Simulation summary

NaNGeO [#160] | MACE-MPA-0 (machine-learned potential) (remark: doubtful: the cell is unstable against strain in DFT) | C44: 3.07 GPa | Poisson's ratio (Hill): 0.324
B2 YAg | DFT (PBEsol) | C44: 38.44 GPa | Poisson's ratio (Hill): 0.310 | polycrystalline P-wave velocity: 4.084 km s⁻¹ | speed of sound (shear waves, polycrystal): 2.141 km s⁻¹ | Debye temperature from elastic wave velocities: 250.7 K [lab value: C44 37.2 GPa (300 K, experiment quoted from Morris et al. 2004)]
Li₂AuSn [#216], pressure: 4 GPa | DFT (PBEsol) | C44: 59.33 GPa | Poisson's ratio (Hill): 0.337
calcite lutetium borate [#167] | PET-OMat-S (machine-learned potential) | C44: 67.15 GPa | Poisson's ratio (Hill): 0.303 | polycrystalline P-wave velocity: 5.915 km s⁻¹ | speed of sound (shear waves, polycrystal): 3.146 km s⁻¹ | Debye temperature from elastic wave velocities: 466.0 K